NiCo₄Si₁₀ in Immm
functional: PBEsol
V/N: 12.6 Å³ per atom

CoNiSi4 in P4/mmm
functional: PET-OMat-S (machine-learned potential)
V/N: 12.9 Å³ per atom

spinel Si₃N₄, -1.6% biaxial strain in the (110) plane
functional: PBEsol
V/N: 8.1 Å³ per atom
measured: unstrained Si3N4 (P63/m): volume = 10.39 Å³/atom (200 K, diffraction)

GaInAsP in Cm, -3% biaxial strain in the (010) plane
functional: PBEsol
V/N: 23.1 Å³ per atom

Y2Sc3InN6 in C2/m
functional: r2SCAN
V/N: 12.7 Å³ per atom

SiO₂ in C2
functional: BKS (force field)
V/N: 17.6 Å³ per atom
measured: SiO2 (P3221): volume = 12.56 Å³/atom (diffraction)

Pb₂STe in P3m1
functional: SCAN
V/N: 31.4 Å³ per atom

NiCoFe₂ in P4/mmm
functional: PET-OMat-S (machine-learned potential)
V/N: 11.4 Å³ per atom